Computed values

Task: estimate the PET-OMATPES (a learned potential that was trained on r2SCAN), at its own relaxed structure and not DFT's result for magnesium antimonide in P-3m1.
Answer: volume 26.2 Å³ per atom
Experiment gives it a volume of 26.18 Å³/atom (diffraction).

Task: estimate the BLYP result for rhombohedral bismuth.
Answer: volume 42.7 Å³ per atom
As measured, it has a volume of 34.99 Å³/atom (4 K, diffraction).

Task: estimate the HSE06 result for molybdenum tribromide in Pmmn.
Answer: volume 37.4 Å³ per atom
Measurements on it find a volume of 28.70 Å³/atom (298 K, diffraction).

Q: What does vdW-DF3-opt2 give for berthierite (FeSb2S4) in Pnma?
A: The volume is 19.6 Å³ per atom.
In the lab, it shows a volume of 21.65 Å³/atom (diffraction).

Task: estimate the r2SCAN result for Re4Si7 in Cm.
Answer: volume 13.7 Å³ per atom

Task: estimate the r2SCAN+rVV10 result for BaV2O6·H2O in P212121.
Answer: volume 13.1 Å³ per atom

Q: What does HSEsol give for cerium tetraboride in P4/mbm?
A: The volume is 10.6 Å³ per atom.
As measured, CeB4 (P4/mbm) has a volume of 10.62 Å³/atom (diffraction).

Task: estimate the r2SCAN+D4 result for rubidium carbonate in P21/c.
Answer: volume 17.6 Å³ per atom
As measured, it has a volume of 17.98 Å³/atom (diffraction).